Calculated properties

Formula & Symmetry & System & Functional & Remark & Result & observed \\
\hline
Nb$_{2}$CO$_{2}$Se & No. 4 & (100) face, 5.4 Å thin film & PBEsol & - & ionization potential (IP) 5.23 eV & - \\
cesium indium iodide (CsInI₂) & P3̄m1 & - & PBE & - & atomic volume 51.7 Å³/atom & - \\
GeSi3 & P-4m2 & Co substituting for Si (next to 4 Si), 1 in 24 & PBEsol & - & energy of substitution 1.58 eV & - \\
TaSe2 & P63/mmc & sheet, 5 layers & WC & - & density of states at the Fermi energy 0.921 states/eV per atom & - \\
Ag$_{2}$Ni$_{3}$Sn$_{2}$ & No. 12 & (001) face, 15.2 Å thin film & r2SCAN & - & workfunction 4.27 eV & - \\
Li$_{4}$TaNb$_{3}$O$_{12}$ & No. 146 & - & LDA & doubtful & m$_{e}$* 1.21 m_0 & - \\
WVS4 & P-6m2 & - & vdW-DF-cx & - & density of states within about 0.4 eV of the Fermi energy 0.322 states/eV per atom; degree of spin polarisation around E$_{F}$ -15.23 %; largest local spin magnetic moment μ$_{spin}$ 0.645 μB & - \\
alpha-PbO2-type GeO2 & Pbcn & (100) surface, 4.3 Å film & HSE06@PBE & - & calculated direct band gap 3.963 eV & bulk GeO2 (rutile, P42/mnm): band gap = 4.68 eV \\
NbWS$_{3}$Se & No. 156 & As$_{\mathrm{S}}$ defect (site 3 of 3), x_As = 16.7% & PBE+D3(BJ) & - & a-axis length 3.259 Å; unit-cell edge length c 12.12 Å; average distance from the dopant site to its 3 nearest neighbors 2.582 Å; change in cell volume per atom 0.190 % & - \\
Si$_{3}$GeC$_{2}$ & No. 9 & (010) face, 15.1 Å thin film & PBEsol & - & workfunction 4.89 eV & - \\
CdB4Sn & Pmmm & Al substituting for Cd, 1 in 4 & PET-OMAD-S (machine-learned potential) & - & energy of substitution -0.84 eV & - \\
In$_{2}$NP & No. 156 & (11$\bar{2}$0) face, 7.6 Å thin film & PBE & - & EA 4.44 eV & - \\
ScGa$_{2}$AlN$_{4}$ & No. 156 & Zn$_{\mathrm{Al}}$ defect, sublattice concentration 1/4 & PBE & - & a-axis length 3.273 Å; unit-cell edge length c 10.63 Å; average distance from the dopant site to its 4 nearest neighbors 2.069 Å; change in cell volume per atom 1.138 % & - \\
Zn$_{2}$InAl$_{3}$O$_{8}$ & No. 8 & V$_{\mathrm{O}}^{×}$ defect (site 2 of 8), 28-atom supercell, elemental reference states & PBE & - & formation energy E$_{f}$ 4.75 eV & - \\
InSc$_{2}$BN$_{4}$ & No. 8 & (010) face, 8.6 Å thin film & PET-OMat-S (machine-learned potential) & doubtful: the cells may differ in a second way, such as a distortion that only some of them made, so their differences needn't come from the stated change & E$_{surf}$ 0.77 J m⁻² & - \\
AgInTe$_{2}$ & No. 166 & Te$_{\mathrm{In}}^{×}$ defect, 28-atom supercell, elemental reference states & r2SCAN & - & formation energy E$_{f}$ 0.92 eV & - \\
ZnSnAsSb & R3m & (11-20) surface, 6.4 Å film & PW91 & - & workfunction 4.82 eV & - \\
Zr$_{3}$WTiC$_{5}$ & No. 160 & - & LDA & doubtful: it includes the strain energy of another functional's geometry & E$_{form}$ -0.71 eV atom⁻¹ & - \\
TaNbN$_{2}$ & No. 25 & Nb$_{\mathrm{Ta}}^{×}$ defect (site 2 of 2), 24-atom supercell, elemental reference states & r2SCAN & doubtful: it includes the strain energy of another functional's geometry & formation energy E$_{f}$ -0.06 eV & - \\
In$_{2}$PSb & No. 160 & V$_{\mathrm{In}}^{×}$ defect (next to 1 P and 3 Sb), 32-atom supercell, elemental reference states & MACE-MPA-0 (machine-learned potential) & - & formation energy E$_{f}$ 1.25 eV & - \\
Ag & - & slab cut parallel to the (10$\bar{1}$0) plane, approx. thickness 10 Å, Cu instead of the outermost Ag & PBEsol & - & density of states within about 0.2 eV of the Fermi energy 0.300 states/eV per atom & - \\
LaCu$_{2}$InO$_{4}$ & No. 12 & - & SevenNet-l3i5 (machine-learned potential) & - & E$_{form}$ -1.70 eV atom⁻¹ & - \\
InGaC$_{3}$N$_{6}$ & No. 161 & - & PET-MAD-S 1.6 (machine-learned potential) & - & isotropic shear modulus μ (Hill approximation) 33.40 GPa; isotropic Young's modulus in the Voigt–Reuss–Hill (VRH) scheme 88.27 GPa; ω$_{max}$(Γ) of the simulation cell 2141 cm⁻¹; excess enthalpy over a mechanical mixture of R$\bar{3}$c Ga$_{2}$C$_{3}$N$_{6}$ and R$\bar{3}$c In$_{2}$C$_{3}$N$_{6}$ 8.793 meV/atom; Poisson's ratio (Hill) 0.321; longitudinal wave speed c$_{L}$ in a polycrystal 5.880 km/s & - \\
rutile TiO$_{2}$ & - & (100) face, 9.3 Å thin film & WC & - & EA 5.21 eV & TiO2 (rutile, P42/mnm): electron affinity = 4 eV (single crystal, vacuum-reduced n-type, derived using Au work function 4.9 eV, Au Schottky barrier height) \\
SiO$_{2}$ & No. 1 & V$_{\mathrm{O}}^{×}$ defect (site 1 of 8), in the silicon-rich limit, using a cell of 24 atoms & MACE-MPA-0 (machine-learned potential) & - & formation energy E$_{f}$ 1.67 eV & - \\
TiNbO$_{4}$ & - & slab cut parallel to the (100) plane, thickness ≈ 13 Å, indexed as {110} in the underlying tetragonal cell, S substituted for the outermost O & r2SCAN & - & net spin moment 0.09 Bohr magnetons per atom & - \\
KBe$_{2}$BO$_{3}$F$_{2}$ & No. 155 & - & HSE06@PBE & - & calculated largest eigenvalue gap in the neighborhood of the Fermi level 8.024 eV; calculated occupied-unoccupied gap 8.024 eV & optical gap = 8.43 eV (UV absorption edge) \\
ZrTiO$_{4}$ & No. 119 & (100) face, 7.8 Å thin film & PBEsol & doubtful: it includes the strain energy of another functional's geometry & E$_{surf}$ 0.69 J m⁻² & - \\
TiNbSi4 & Amm2 & (010) surface, 3.5 Å film & PBE & - & workfunction 4.81 eV & - \\
Ba$_{2}$ZnBiSb & No. 46 & - & PBE & - & atomic volume 37.8 Å³/atom & - \\
InGaSeTe & No. 160 & - & PBE+D3(BJ) & - & isotropic shear modulus μ (Hill approximation) 16.88 GPa; isotropic Young's modulus in the Voigt–Reuss–Hill (VRH) scheme 41.95 GPa; elastic modulus C$_{11}$ 65.14 GPa; elastic modulus C$_{12}$ 18.58 GPa; elastic modulus C$_{13}$ 13.02 GPa & - \\
tetragonal Zr$_{2}$Fe & - & - & PBEsol & - & a-axis length 6.177 Å; unit-cell edge length c 5.649 Å; calculated density 7.344 g/cc; mean nearest-neighbour (NN) spacing 2.673 Å; minimum nearest-neighbour distance 2.673 Å & a = 6.369, c = 5.591 Å (powder X-ray diffraction) \\